DFT results

PdGaMn₆N₂ (Fm3̄m) was studied in PET-OMat-S (machine-learned potential), where its bulk modulus equals 101 GPa.
CuPt-ordered GaInAs₂ was studied in PBE, where its density equals 5.202 g/cm³, its mean distance to the nearest neighbour equals 2.542 Å, its lattice constant a equals 4.223 Å, its lattice constant c equals 20.73 Å and its shortest distance from Ga to another atom equals 2.493 Å.
Within r2SCAN, orthorhombic PVO₄ (Cmcm) (-2.4% [100] uniaxial strain) (remark: not the ground state) is found to have a magnetic moment of 0.33 μB per atom.
In experiments on InVO4 (phase not stated) at ambient pressure, the density is 4.61 g/cm³ (crystalline phase). InVO₄ (indium orthovanadate) (Cmmm) (under 15 GPa pressure) was studied in PBEsol, where its lattice constant a equals 6.477 Å, its lattice constant b equals 6.604 Å, its lattice constant c equals 2.947 Å, its density equals 6.054 g/cm³, its mean distance to the nearest neighbour equals 1.871 Å and its mean distance from the In site to its 6 nearest neighbours equals 2.081 Å.
SnAl₂O₅ (Cmcm) (+1.6% equibiaxial strain in (001)) was studied in AM05, where its theoretical smallest direct gap equals 3.363 eV.
Within LDA, WSTe (P-3m1) is found to have a theoretical band gap of 0.16 eV.
Within PBEsol, Zr3Ti4N7 (C2/m) (+0.8% uniaxial strain along [001]) is found to have a longest distance from N to its first shell of neighbours of 2.307 Å and a mean transverse strain of -0.172 %.
BN (P-6m2) (+2% biaxial strain in the (0001) plane) was studied in LDA, where its lowest optical phonon at the zone centre (negative if imaginary) equals 56.23 cm⁻¹.
Ir2NiSi6 (Immm) was studied in LDA, where its density equals 7.865 g/cm³, its mean distance to the nearest neighbour equals 2.361 Å, its lattice constant a equals 3.915 Å, its lattice constant b equals 5.587 Å, its lattice constant c equals 11.81 Å and its mean distance from the Ir site to its 8 nearest neighbours equals 2.444 Å.
Within r2SCAN, Pt₂MoNb (Pm) (-2% equibiaxial strain in (001)) is found to have a volume of 15.7 Å³ per atom.
Sc₂Ge₂Te₅ (P3̄m1) (-1.2% [0001] uniaxial strain) was studied in rev-vdW-DF2, where its mean transverse strain equals 0.250 %.
Measurements on Ni (fcc, Fm-3m) find an ordered moment of 0.6 μB (for Ni, 0 K, neutron diffraction). body-centered cubic nickel was studied in LDA, where its density of states within about 0.2 eV of the Fermi level equals 1.842 states/eV per atom, its mean Fermi velocity equals 2.642 10⁵ m/s, its spin polarisation near the Fermi level equals -34.09 %, its largest spin moment on one atom equals 0.380 μB and its energy relative to the fcc structure equals 107.5 meV/atom.
Cu₂Mg (Fd3̄m) (under 15 GPa pressure) was studied in RPBE (remark: without LO-TO splitting), where its highest zone-center phonon equals 389 cm⁻¹.
Co₂Fe₉ReLa (Imm2) was studied in PBE, where its volume equals 13.3 Å³ per atom.
Pb₈S₃Se₅ (C2/m) was studied in r2SCAN, where its formation energy equals -0.68 eV per atom.
SiSn (Cm) was studied in GFN1-xTB (tight binding), where its volume equals 26.8 Å³ per atom.
InTi₃N₄ (Pm3̄m) was studied in PBE+rVV10L, where its density of states within about 0.2 eV of the Fermi level equals 0.492 states/eV per atom, its Young's modulus (Hill average) equals 338.9 GPa, its elastic constant C11 equals 426.8 GPa, its elastic constant C12 equals 154.3 GPa and its elastic constant C44 equals 131.7 GPa.
B2 LuAu (Pm-3m) was studied in PBE, where its density of states within about 0.2 eV of the Fermi level equals 0.493 states/eV per atom, its mean Fermi velocity equals 7.050 10⁵ m/s, its shear modulus (Hill average) equals 38.08 GPa, its Young's modulus (Hill average) equals 100.7 GPa, its elastic constant C11 equals 138.3 GPa and its elastic constant C12 equals 72.79 GPa.
Within r2SCAN+rVV10, Zr2WAlN4 (Cm) (remark: doubtful: the average over energy may be far from the value at the Fermi level itself, and can even change the other way) is found to have a density of states within about 0.2 eV of the Fermi level of 0.257 states/eV per atom.
An isolated sheet of AlN (aluminium nitride) was studied in MACE-MPA-0 (machine-learned potential) (remark: without LO-TO splitting), where its highest zone-center phonon equals 805 cm⁻¹.
Within r2SCAN, Co₆WTi (P4/mmm) is found to have a density of states within about 0.2 eV of the Fermi level of 0.819 states/eV per atom.
As measured, BaTiO3 (tetragonal, P4mm) has a band gap of 3.2 eV. Within rSCAN, rhombohedral barium titanium oxide is found to have a theoretical band gap of 3.06 eV.
ReMoS₃Se (P3m1) was studied in PBE+D3(BJ), where its magnetic moment equals 0.04 μB per atom.
Within PBE, an isolated sheet of MoO₃ (molybdic oxide) (in-plane uniaxial ε = -1%, ⊥ shortest lattice translation) is found to have an electron affinity of 6.70 eV.
Experiment gives Zn2Zr (Fd-3m) a volume of 16.86 Å³/atom (diffraction). Within MACE-MPA-0 (machine-learned potential), MgCu2-type Zn₂Zr is found to have a volume of 16.7 Å³ per atom.
An isolated sheet of Zr₂TiS₆ (in-plane uniaxial ε = +2.4%, ⊥ shortest lattice translation, other dimensions kept constant) was studied in r2SCAN, where its electron affinity equals 5.60 eV.
GaTlSeTe (R3m) was studied in r2SCAN+D3(BJ), where its density equals 6.632 g/cm³, its mean distance to the nearest neighbour equals 2.641 Å, its lattice constant a equals 4.063 Å, its lattice constant c equals 25.26 Å and its mean distance from the Tl site to its 4 nearest neighbours equals 2.787 Å.
VCoN₂Cl₂ (P6̄m2) was studied in MACE-MPA-0 (machine-learned potential) (remark: doubtful: it includes the strain energy of another functional's geometry), where its formation energy equals -0.20 eV per atom.
LiGe₂N₃ (Cmc2₁) was studied in PBEsol (remark: without LO-TO splitting), where its highest zone-center phonon equals 855 cm⁻¹.
Within PBEsol, GaInSe₃ (R32) is found to have a density of 5.989 g/cm³, a mean distance to the nearest neighbour of 2.613 Å, a lattice constant a of 6.711 Å, a lattice constant c of 17.98 Å and a mean distance from the Se site to its 4 nearest neighbours of 2.682 Å.
TlVCGe (R3m) was studied in PET-OMat-S (machine-learned potential), where its formation energy equals 0.93 eV per atom.
Within PBE, ScInSi₂O₇ (C2) (remark: without LO-TO splitting) is found to have a highest zone-center phonon of 1081 cm⁻¹.